At the rev-vdW-DF2 level, alpha-MoTe₂ (uniaxial [112̄0] strain of -0.5%) (remark: without LO-TO splitting) shows a highest zone-center phonon frequency of 284 cm-1. As measured, unstrained MoTe2 (P63/mmc) has a highest zone-centre phonon of 290 cm⁻¹ (micro-Raman).

At the DFT-LDA level, ZnSiSe₃ [No. 148] (remark: doubtful: it relaxed to a cell whose proportions differ from the given one's by over 8%; without LO-TO splitting) shows a highest zone-center phonon frequency of 420 cm-1.

At the r2SCAN+D3(BJ)-ATM level, MgMoO4 [C2/c] (remark: without LO-TO splitting) shows a highest zone-center phonon frequency of 887 cm-1.

At the DFT (r2SCAN) level, Ga₃SbAs₂ [No. 119] (remark: without LO-TO splitting) shows a highest zone-center phonon frequency of 254 cm-1.

According to hybrid DFT (HSE06), SrS3 [Aea2] (remark: without LO-TO splitting) has a highest zone-center phonon frequency of 513 cm-1.

At the PET-OMat-S (machine-learned potential) level, MnSTe [No. 216] (constrained to the ReSTe lattice) (remark: without LO-TO splitting) shows a highest zone-center phonon frequency of 385 cm-1.

At the PET-OMAD-S (machine-learned potential) level, BaCdAl [No. 139] (remark: without LO-TO splitting) shows a highest zone-center phonon frequency of 228 cm-1.

At the rVV10 level, Ga₂Se₂S [No. 8] (remark: without LO-TO splitting) shows a highest zone-center phonon frequency of 325 cm-1.

According to optB88-vdW, Ta₂PtPd [No. 65] (+1.5% equibiaxial strain in (001)) (remark: without LO-TO splitting) has a highest zone-center phonon frequency of 182 cm-1.

At the CAM-B3LYP level, K3In2Br5 [I4/mmm] (+3.38% shear strain between [110] and [001]) (remark: without LO-TO splitting) shows a highest zone-center phonon frequency of 135 cm-1.

According to DFT (PBEsol), ScCo3C [Pm-3m] (remark: without LO-TO splitting) has a highest zone-center phonon frequency of 614 cm-1.

At the HSE06+D3(BJ) level, ordered In₀.₇₅Ga₀.₂₅Se₀.₅S₀.₅ [No. 160] (uniaxial [112̄0] strain of -1.5%) (remark: without LO-TO splitting) shows a highest zone-center phonon frequency of 305 cm-1.